DFT results

compound & space group & system & method & result & measured \\
\hline
AcIBr2 & Cmcm & - & r2SCAN+rVV10 & hole mass (along c) 0.62 m_e; hole mass (along a) 1.7 m_e; hole mass (along b) 4.2 m_e & - \\
C$_{30}$H$_{36}$S$_{4}$ & P-1 & - & r2SCAN+rVV10 & volume 9.2 Å³/atom & volume = 9.75 Å³/atom (293 K, diffraction) \\
La-Cu-Ga compound LaCu$_{4}$Ga & F-43m & - & r2SCAN & electron effective mass 0.76 m_e & - \\
ZrMoSi & Pmmn & - & r2SCAN & formation energy -0.69 eV/atom & - \\
Y-Co-Ga compound YCo$_{2}$Ga & R-3m & - & r2SCAN & unscreened plasma energy of free electrons 4.56 eV; least unscreened plasma energy over polarisations 3.58 eV; lowest plasmon 13.78 eV; plasmonic quality −ε1/ε2 at 633 nm 0.24; sunlight absorbed by an opaque piece 42 %; daylight through a 10 nm film 32 % & - \\
LaPt2As2 & I4/mmm & - & r2SCAN & unscreened plasma energy of free electrons 5.38 eV; least unscreened plasma energy over polarisations 3.90 eV; lowest plasmon 11.88 eV; plasmonic quality −ε1/ε2 at 633 nm 0.19; sunlight absorbed by an opaque piece 42 %; daylight through a 10 nm film 36 % & - \\
HLaTe & P-6m2 & - & r2SCAN & volume 23.1 Å³/atom & - \\
As$_{2}$S$_{3}$TeY$_{6}$ & C2/m & - & r2SCAN & nearest neighbours (Y–S) 2.71 Å; nearest neighbours (Y–As) 2.86 Å; nearest neighbours (Y–Te) 3.04 Å & - \\
calcium manganese neptunium oxide Ca$_{2}$MnNpO$_{6}$ & R-3 & 237Np Mössbauer spectrum & r2SCAN & isomer shift against NpAl2 (Np) -56 mm/s & - \\
Tl2CrSnF6 & Pmmn & - & r2SCAN+U & electrons per atom (filled shells, Sn 5s) 1.6; band centre from the valence band top (filled shells, Sn 5s) -5.50 eV; electrons per atom (filled shells, Sn 5p) 0.9; band centre from the valence band top (filled shells, Sn 5p) -5.71 eV; electrons per atom (filled shells, F 2p) 5.6; band centre from the valence band top (filled shells, F 2p) -5.91 eV & - \\
rhodium indium phosphide Rh$_{2}$InP & Pmmn & - & r2SCAN & nearest neighbours (Rh–P) 2.31 Å; nearest neighbours (Rh–In) 2.84 Å & - \\
C25H30Cl2FeN6O8 & P1 & - & HSE06 & calculated band gap 3.67 eV & - \\